Simulation summary

PET-OMat-S (machine-learned potential) gives SnSi₂ (space group P6/mmm, #191) (at a pressure of 3 GPa) a volume of 19.6 Å³/atom.

PET-OMat-S (machine-learned potential) predicts that ordered Hf₀.₂₅Zr₀.₇₅Se₂ (space group Cmmm, #65) (remark: doubtful: it relaxed to a cell whose proportions differ from the given one's by over 8%) has a volume of 23.8 Å³/atom.

DFT-PBEsol predicts that ordered Zr₀.₂₅Ti₀.₇₅Si₂ (space group Pmm2, #25) has a volume of 14.5 Å³/atom.

revPBE predicts that NiAs-type nickel bismuthide has a volume of 20.3 Å³/atom.

GFN1-xTB (tight binding) predicts that ordered Sn₀.₂₅Si₀.₂₅Ge₀.₅ (space group R3m, #160) has a volume of 25.3 Å³/atom.

SevenNet-l3i5 (machine-learned potential) predicts that SrCd₂As₂ (space group P3̄m1, #164) has a volume of 26.6 Å³/atom.

GFN1-xTB (tight binding) gives ordered WS₁.₅Se₀.₅ (space group Cm, #8) ((100)-plane biaxial strain: +1%) a volume of 17.6 Å³/atom.

rev-vdW-DF2 gives trigonal GST-225 ((0001)-plane biaxial strain: -2%) a volume of 29.5 Å³/atom.

PBE+U gives La₂MnSbO₇ (space group Imma, #74) a volume of 13.8 Å³/atom.

DFT-PBE predicts that ZrHf₅N₆ (space group C2/m, #12) has a volume of 11.7 Å³/atom.

DFT-PBEsol gives SnC (space group P63mc) a volume of 16.0 Å³/atom.

DFT-r2SCAN predicts that AgCu₂Sn (space group R3m, #160) (at a pressure of 4 GPa) has a volume of 15.3 Å³/atom.

PET-OMat-S (machine-learned potential) gives HfTi₄V₂N₇ (space group R3m, #160) ((0001)-plane biaxial strain: -2.25%) a volume of 9.4 Å³/atom.

PET-MAD-S 1.6 (machine-learned potential) gives ordered YSc₀.₅In₀.₅N₂ (space group C2/m, #12) ((100)-plane biaxial strain: +1%) a volume of 13.5 Å³/atom.

PET-OMAD-S (machine-learned potential) gives willemite-II silicon nitride ((001)-plane biaxial strain: +2%) a volume of 9.8 Å³/atom. Measurements on unstrained Si3N4 (P63/m) find a volume of 10.40 Å³/atom (295 K, diffraction).

MACE-MPA-0 (machine-learned potential) predicts that NiAs-type CrSb (space group P63/mmc) has a volume of 21.2 Å³/atom. Measurements on it find a volume of 19.88 Å³/atom (diffraction).

DFT-r2SCAN gives HfNbO₄ (space group Pmmn, #59) a volume of 10.8 Å³/atom.

GFN1-xTB (tight binding) gives ordered CoGe₀.₂₅Si₀.₇₅ (space group P2₁, #4) (at a pressure of 2.5 GPa) a volume of 11.4 Å³/atom.

GFN1-xTB (tight binding) predicts that ordered In₀.₇₅Al₀.₂₅N (space group Pm, #6) ((100)-plane biaxial strain: +0.75%) has a volume of 16.2 Å³/atom.

DFT-PBE predicts that Fe₃Pt₆Ni₂Ag (space group C2/m, #12) ((010)-plane biaxial strain: -1.2%) has a volume of 14.1 Å³/atom.

EAM (force field) gives ordered W₀.₅Mo₀.₅ (space group Ama2, #40) (under uniaxial strain of +1.2% in the [010] direction) a volume of 16.6 Å³/atom.

PET-OMat-S (machine-learned potential) predicts that MoAg (space group Pm3̄m, #221) has a volume of 16.6 Å³/atom.

CHGNet 0.3.0 (machine-learned potential) predicts that PdCoOSe (space group R3m, #160) (under uniaxial strain of -1.5% in the [0001] direction) has a volume of 14.8 Å³/atom.

DFT-PBE predicts that HfNbC2 (space group R-3m) has a volume of 11.9 Å³/atom.

DFT-PBEsol predicts that La₂NiO₄ (space group I4/mmm, #139) has a volume of 13.8 Å³/atom. In the lab, La2NiO4 (I4/mmm) shows a volume of 13.61 Å³/atom (diffraction).

DFT-r2SCAN gives InGaO₃ (space group R32, #155) a volume of 11.2 Å³/atom. In experiments on InGaO3 (P63/mmc), the volume is 11.42 Å³/atom (diffraction).

SevenNet-l3i5 (machine-learned potential) predicts that Li₅Ta₄O₈ (space group F4̄3m, #216) (remark: doubtful: the cells may differ in a second way, such as a distortion that only some of them made, so their differences needn't come from the stated change) has a volume of 9.7 Å³/atom.

vdW-DF-C09 gives BAlSb₂ (space group R3m, #160) a volume of 24.0 Å³/atom.

DFT-PBEsol gives LaMn3Si2 (space group P6/mmm) a volume of 15.1 Å³/atom.

RPBE predicts that merenskyite (palladium ditelluride) has a volume of 26.0 Å³/atom. As measured, it has a volume of 23.90 Å³/atom (113 K, diffraction).

MACE-MPA-0 (machine-learned potential) gives Co₂Ni₃Si₁₀ (space group Immm, #71) (under uniaxial strain of +2.4% in the [010] direction) a volume of 13.3 Å³/atom.

CHGNet 0.3.0 (machine-learned potential) gives TaW₃C₂ (space group P6₃/mmc, #194) a volume of 12.9 Å³/atom.